Calculated properties

SnGeTe₂ (Pm) by DFT-PBEsol => crystallographic density D_x 6.364 g/cm3, mean NN distance 2.887 Å, average nearest-neighbor distance around Ge (CN = 6) 3.087 Å, average nearest-neighbor distance around Sn (CN = 6) 3.081 Å
Al₂GaBNP₃ (Amm2) by DFT-PBEsol => crystallographic density D_x 3.227 g/cm3, mean NN distance 1.962 Å, unit-cell edge length a 3.476 Å, unit-cell edge length b 7.090 Å, unit-cell edge length c 10.08 Å, nearest-neighbor distance averaged over Ga atoms 2.061 Å
Ag6In8BiSb (Cm) by DFT-PBEsol => crystallographic density D_x 8.589 g/cm3, mean NN distance 2.840 Å, unit-cell edge length a 11.43 Å, unit-cell edge length b 8.941 Å, unit-cell edge length c 7.178 Å, interaxial angle β in the conventional cell 91.97 °
MgZn₄S₂O₃ (Cm) by DFT-r2SCAN => crystallographic density D_x 4.535 g/cm3, mean NN distance 2.050 Å, unit-cell edge length a 17.98 Å, unit-cell edge length b 3.487 Å, unit-cell edge length c 4.823 Å, interaxial angle β in the conventional cell 105.5 °
Cd₂TeSe (P-4m2) by DFT-PBEsol => crystallographic density D_x 5.750 g/cm3, mean NN distance 2.695 Å, average nearest-neighbor distance around Te (CN = 4) 2.788 Å, average nearest-neighbor distance around Se (CN = 4) 2.664 Å
Al₂AsPO₈ (I-4) by DFT-PBEsol => crystallographic density D_x 2.492 g/cm3, mean NN distance 1.644 Å, unit-cell edge length a 7.154 Å, unit-cell edge length c 14.99 Å, average nearest-neighbor distance around As (CN = 4) 1.699 Å, average nearest-neighbor distance around P (CN = 4) 1.545 Å
NaLiGa₂Te₄ (I-4) by DFT-PBEsol => crystallographic density D_x 4.454 g/cm3, mean NN distance 2.692 Å, unit-cell edge length a 6.755 Å, unit-cell edge length c 11.11 Å, average nearest-neighbor distance around Li (CN = 4) 2.836 Å, average nearest-neighbor distance around Na (CN = 4) 3.009 Å
Ba₃Sr₂Al₉ (R3m) by DFT-PBE => crystallographic density D_x 3.631 g/cm3, mean NN distance 3.031 Å, unit-cell edge length a 5.993 Å, unit-cell edge length c 36.61 Å, average nearest-neighbor distance around Sr (CN = 14) 3.702 Å, average nearest-neighbor distance around Ba (CN = 14) 3.574 Å
AgAlO₂ (silver aluminium oxide) (C2/m) by DFT-PBEsol => crystallographic density D_x 6.672 g/cm3, mean NN distance 2.079 Å, average nearest-neighbor distance around Ag (CN = 6) 2.558 Å
GeHfSn2Si2N8 (Pm) by DFT-PBEsol => crystallographic density D_x 5.664 g/cm3, mean NN distance 1.839 Å, unit-cell edge length a 8.269 Å, unit-cell edge length b 3.173 Å, unit-cell edge length c 8.294 Å, interaxial angle β in the conventional cell 117.8 °
Mg2ZnSi3N6 (Cm) by PBE+D3(BJ) => crystallographic density D_x 3.664 g/cm3, mean NN distance 1.779 Å, unit-cell edge length a 5.297 Å, unit-cell edge length b 9.172 Å, unit-cell edge length c 5.555 Å, interaxial angle β in the conventional cell 108.6 °
Pb₂Si₃Ge₅ (C2) by DFT-PBEsol => crystallographic density D_x 5.800 g/cm3, mean NN distance 2.465 Å, unit-cell edge length a 12.95 Å, unit-cell edge length b 5.838 Å, unit-cell edge length c 9.159 Å, interaxial angle β in the conventional cell 134.6 °
Al5InAs2P4 (P1) by DFT-PBEsol => crystallographic density D_x 3.298 g/cm3, mean NN distance 2.395 Å, unit-cell edge length a 6.851 Å, unit-cell edge length b 6.859 Å, unit-cell edge length c 6.863 Å, average nearest-neighbor distance around P (CN = 4) 2.399 Å
La₄AlGa₃O₁₂ (R-3) by DFT-PBEsol => crystallographic density D_x 7.109 g/cm3, mean NN distance 2.037 Å, unit-cell edge length a 5.484 Å, unit-cell edge length c 26.46 Å, average nearest-neighbor distance around Ga (CN = 6) 1.972 Å, average nearest-neighbor distance around Al (CN = 6) 1.912 Å
CrNi₂S₄ (Fd-3m) by DFT-PBEsol => crystallographic density D_x 4.819 g/cm3, mean NN distance 2.171 Å, unit-cell edge length a 9.362 Å, average nearest-neighbor distance around Cr (CN = 4) 2.126 Å
thortveitite-type indium pyrosilicate by DFT-PBE => crystallographic density D_x 4.835 g/cm3, mean NN distance 1.733 Å, unit-cell edge length a 6.720 Å, unit-cell edge length b 8.753 Å, unit-cell edge length c 4.765 Å, interaxial angle β in the conventional cell 102.9 °; vs expt.: density = 5112 kg/m³, a = 6.626, b = 8.604, c = 4.707 Å (single crystal, 300 K, single-crystal X-ray diffraction, on the paper's own axes)
Ta₃Zr₂NbN₃ (Cm) by DFT-r2SCAN => crystallographic density D_x 11.25 g/cm3, mean NN distance 2.175 Å, unit-cell edge length a 5.411 Å, unit-cell edge length b 9.321 Å, unit-cell edge length c 5.034 Å, interaxial angle β in the conventional cell 90.39 °
Al₂BP₃ (Pm) by DFT-PBE => crystallographic density D_x 2.483 g/cm3, mean NN distance 2.162 Å, unit-cell edge length a 6.437 Å, unit-cell edge length b 3.632 Å, unit-cell edge length c 9.022 Å, interaxial angle β in the conventional cell 91.38 °
Sn₂GeSi₉ (P31m) by DFT-PBEsol => crystallographic density D_x 3.489 g/cm3, mean NN distance 2.398 Å, unit-cell edge length a 6.866 Å, unit-cell edge length c 6.561 Å, average nearest-neighbor distance around Sn (CN = 4) 2.548 Å, average nearest-neighbor distance around Ge (CN = 4) 2.371 Å
Mg₃La₃Tl₂Ga (P-6) by DFT-PBE => crystallographic density D_x 6.416 g/cm3, mean NN distance 3.083 Å, unit-cell edge length a 7.771 Å, unit-cell edge length c 4.792 Å, average nearest-neighbor distance around Tl (CN = 9) 3.206 Å, average nearest-neighbor distance around Ga (CN = 9) 3.173 Å
Ti₄Fe₃Co (Im-3m) by DFT-PBEsol => crystallographic density D_x 6.983 g/cm3, mean NN distance 2.527 Å, unit-cell edge length a 5.836 Å, average nearest-neighbor distance around Fe (CN = 8) 2.527 Å, average nearest-neighbor distance around Co (CN = 8) 2.527 Å
La₈O₄Se₃S₅ (P1) by DFT-PBEsol => crystallographic density D_x 5.761 g/cm3, mean NN distance 2.593 Å, unit-cell edge length a 7.181 Å, unit-cell edge length b 7.304 Å, unit-cell edge length c 8.726 Å, average nearest-neighbor distance around Se (CN = 4) 2.986 Å
SnGeSb₄S₃Te₅ (Pm) by rev-vdW-DF2 => crystallographic density D_x 5.770 g/cm3, mean NN distance 2.808 Å, unit-cell edge length a 7.051 Å, unit-cell edge length b 4.149 Å, unit-cell edge length c 14.17 Å, interaxial angle β in the conventional cell 101.3 °
HfZrNb4C2N4 (C2/m) by DFT-r2SCAN => crystallographic density D_x 8.787 g/cm3, mean NN distance 2.202 Å, unit-cell edge length a 5.524 Å, unit-cell edge length b 9.475 Å, unit-cell edge length c 5.520 Å, interaxial angle β in the conventional cell 109.3 °